C2H14N2O6P2 (P21/c): theory against experiment

Volume. Calculations give 8.6 Å³/atom with r2SCAN+rVV10. In the lab it is 9.12 Å³/atom (293 K, diffraction).